Simulation summary

Within HSE06, on the structure from r²SCAN, BaY₃F₁₁ (barium yttrium fluoride) [P1̄] is found to have an ε∞ (HSE06) of 2.40.
Within HSE06, on the structure from r²SCAN, Bi₂GeO₅ [Cmc2₁] is found to have an ε∞ (HSE06) of 4.62.
As measured, ZnTe (F-43m) has an electronic permittivity of 7.28. Within HSE06, on the structure from r²SCAN+rVV10, ZnTe [F-43m] is found to have an ε∞ (HSE06) of 7.33.
CdAlAsSe [R3m] was studied in HSE06, on the structure from r²SCAN+rVV10, where its ε∞ (HSE06) equals 7.19.
Within HSE06, on the structure from r²SCAN+rVV10, Ga₂Se₅ (gallium selenide) [I4/m] is found to have an ε∞ (HSE06) of 9.40.
Within HSE06, on the structure from r²SCAN, HfTi₂O₆ (hafnium titanium oxide) [P4₂/mnm] is found to have an ε∞ (HSE06) of 5.32.
BaCr₂O₄ (barium chromium oxide) [Pmmn] was studied in HSE06, on the structure from r²SCAN+U, where its ε∞ (HSE06) equals 4.06.
Within HSE06, on the structure from PBE0, pyrochlore Dy₂Pt₂O₇ is found to have an ε∞ (HSE06) of 5.68.
In the lab, ZnSiAs2 (I-42d) shows an electronic permittivity of 10.475 (along c). Within HSE06, on the structure from r²SCAN+rVV10, chalcopyrite zinc silicon arsenide is found to have an ε∞ (HSE06) of 10.21.
Within HSE06, on the structure from r²SCAN, KCuTe (potassium copper telluride) [P6₃/mmc] is found to have an ε∞ (HSE06) of 5.67.
KCuZrS₃ (potassium copper zirconium sulfide) [Cmcm] was studied in HSE06, on the structure from r²SCAN, where its ε∞ (HSE06) equals 6.29.
Within HSE06, on the structure from r²SCAN+U, ZnFe₂V₃O₁₁ (zinc iron vanadium oxide) [P1̄] is found to have an ε∞ (HSE06) of 4.88.
Within HSE06, on the structure from r²SCANh, NdAl3(BO3)4 [R32] is found to have an ε∞ (HSE06) of 3.05.
Cs₂MnCl₄ (cesium tetrachloromanganate(II)) [I4/mmm] was studied in HSE06, on the structure from r²SCAN+U+rVV10, where its ε∞ (HSE06) equals 2.75.
BaTi2O5 [C2] was studied in HSE06, on the structure from r²SCAN+rVV10, where its ε∞ (HSE06) equals 4.56.
AgReO₄ (silver perrhenate) [I4₁/a] was studied in HSE06, on the structure from r²SCAN+rVV10, where its ε∞ (HSE06) equals 4.07.